GGA-PBEsol predicts that F substituting for O (site 4 of 6) in W3MoO12 [P4] (4.17% F) has a length of lattice vector a of 5.326 Å, a unit-cell edge length c of 7.771 Å, an average nearest-neighbor distance at the doped site of 2.025 Å and a volume change per atom of 2.276 %.

SevenNet-l3i5 (machine-learned potential) predicts that v<sub>Si</sub><sup>0</sup> (site 2 of 7) in Sn<sub>5</sub>Si<sub>7</sub> [P3m1, No. 156] (36-atom cell, Sn-rich) has an E<sub>f</sub> of 1.24 eV.

GGA-PBE gives ordered In<sub>0.5</sub>Ga<sub>0.5</sub>ScO<sub>3</sub> [R3, No. 146] a ΔH<sub>f</sub> of -2.58 eV per atom.

r2SCAN+D3(BJ) gives C<sub>N</sub> (site 2 of 6) in Ga<sub>4</sub>ScAlN<sub>6</sub> [Cm, No. 8] (1 in 18) a computed widest gap in the density of states around E<sub>F</sub> of 1.394 eV and a computed occupied-unoccupied gap of 1.288 eV.

PBE+D3(BJ) gives a two-dimensional crystal of SnCuO<sub>2</sub> [P4mm, No. 99] (2 layers) (remark: doubtful) a cleavage energy E<sub>cl</sub> of 0.43 J/m^2.

rev-vdW-DF2 predicts that As<sub>Te</sub> in ZrSeTe [P-6m2, No. 187] (25% As) (remark: doubtful: the average over energy may be far from the value at the Fermi level itself, and can even change the other way) has a near-Fermi-level density of states (DOS, window half-width ≈ 0.4 eV) of 0.519 states/eV per atom.

r²SCAN gives YTh [P4/mmm, No. 123] a density ρ of 8.214 g/cm³, a mean NN distance of 3.575 Å, an average distance between Th and its 12 nearest neighbours of 3.580 Å and an average distance between Y and its 12 nearest neighbours of 3.580 Å.

GGA-PBE gives a neutral N interstitial in In2GaAlN4 [I-4] (32-atom cell) a greatest distance moved by any host atom of 0.765 Å.

WC gives Sn<sub>In</sub> in copper indium selenide [P-4m2, No. 115] (1 in 8) (remark: doubtful: it includes the strain energy of another functional's geometry) a ΔE<sub>sub</sub> of 0.94 eV.

HSE06@PBE predicts that S<sub>Te</sub> (next to 3 W) in ordered Mo<sub>0.5</sub>W<sub>0.5</sub>Te<sub>2</sub> [P-6m2, No. 187] (1 in 16) has a computed widest gap in the density of states around E<sub>F</sub> of 1.077 eV and a computed occupied-unoccupied gap of 1.077 eV.

GGA-PBE predicts that v<sub>O</sub><sup>0</sup> (next to 1 Mn and 2 Si) in MnSiO<sub>4</sub> [Cmmm, No. 65] (36-atom cell) (remark: doubtful: the moment doesn't fit the electron count, so bands are partly filled on this k-mesh) has a net spin magnetic moment per cell of 0.806 μB and a largest local magnetic moment (spin contribution) of 2.917 μB.

GGA-PBEsol gives thallium gallium ditelluride [I4/mcm, No. 140] a K<sub>0</sub> of 29 GPa.

GGA-PBEsol gives Ba3SrNb2O9 [P-3m1] a length of lattice vector a of 5.928 Å, a unit-cell edge length c of 7.647 Å, a density ρ of 5.918 g/cm³, a mean NN distance of 2.166 Å and an average distance between Nb and its 6 nearest neighbours of 2.015 Å.

WC gives InGaBi2 [R-3m] an average volume per atom of 28.2 Å³ per atom.

GGA-PBEsol gives Hf<sub>3</sub>NbN<sub>4</sub> [C2/m, No. 12] a near-Fermi-level density of states (DOS, window half-width ≈ 0.4 eV) of 0.310 states/eV per atom.

r²SCAN gives Zr2Ga [I4/mcm] (remark: doubtful: it includes the strain energy of another functional's geometry) a ΔH<sub>f</sub> of -0.53 eV per atom. As measured, it has a formation enthalpy of -160 kJ/mol (give or take 0.022, by direct synthesis calorimetry).